Computed values

PBEsol run on monoclinic ordered Cs0.5Rb0.5AuTeSe2 [#5] finished: mean electron mass = 0.26 electron masses
SOGGA run on Zn3SSe2 [P3m1] finished: volume = 21.1 Å³ per atom
r2SCAN run on monoclinic Bi6La3SbAs2 [#12], under biaxial strain of +1% in the (010) plane finished: density of states within about 0.4 eV of the Fermi level = 0.560 states/eV per atom, energy relative to the unstrained cell = 2.043 meV/atom, mean in-plane stress, positive in tension = 1.088 GPa
OFR2 run on orthorhombic InZr3B4 [#47] finished: density of states within about 0.2 eV of the Fermi level = 0.318 states/eV per atom
HSE06 run on ScSbSe [P4/nmm], +4.5% uniaxial strain along [001] (remark: without LO-TO splitting) finished: top optical phonon = 259 cm⁻¹
PBEsol run on monoclinic AuNa4IBrCl [#10], +0.8% uniaxial deformation along [001] finished: energy relative to the unstrained cell = 0.132 meV/atom, uniaxial stress, positive in tension = 0.200 GPa
PBEsol+U run on orthorhombic NbCs3O2S2 [#44] (remark: doubtful) finished: hole mass (harmonic mean over directions) = 2.658 m_e
PBEsol run on KAsF6 [R-3], -1.5% uniaxial strain along [0001] (remark: without LO-TO splitting) finished: top optical phonon = 656 cm⁻¹ [lab value: unstrained KAsF6 (R-3): highest zone-centre phonon 703 cm⁻¹ (powder, infrared absorption)]
r2SCAN run on CaTi2O4-type Al2MgO4, +2.25% uniaxial deformation along [100] finished: lowest optical phonon at the zone centre (negative if imaginary) = 107.3 cm⁻¹, mean electronic relative permittivity = 3.109, long-wavelength refractive index (mean over directions) = 1.763 [lab value: unstrained Al2MgO4 (Fd-3m): electronic permittivity 3 (from n squared); unstrained Al2MgO4 (spinel, Fd-3m): refractive index 1.723 (at 589 nm, synthetic)]
GFN1-xTB (tight binding) run on Ge2Sn3 [R3m] finished: lowest optical phonon at the zone centre (negative if imaginary) = 20.22 cm⁻¹
HSE06 run on tetragonal NiTi2La [#123] finished: density of states within about 0.2 eV of the Fermi level = 0.974 states/eV per atom
SCAN run on cubic CoMoNbTi [#216] finished: net moment = 0.16 μB per atom
SevenNet-l3i5 (machine-learned potential) run on tetragonal ordered Mg0.75Zn0.25S [#123] finished: energy of formation = -1.18 eV per atom
PBEsol run on trigonal ordered HgS0.75Te0.25 [#156] (remark: without LO-TO splitting) finished: top optical phonon = 272 cm⁻¹
PBEsol run on orthorhombic ordered EuPd2As0.5P1.5 [#38] finished: lattice constant a = 5.898 Å, lattice constant b = 5.867 Å, lattice constant c = 9.863 Å, density = 8.734 g/cm³, mean distance to the nearest neighbour = 2.505 Å
TPSS run on cubic InCuScY [#216] finished: volume = 21.8 Å³ per atom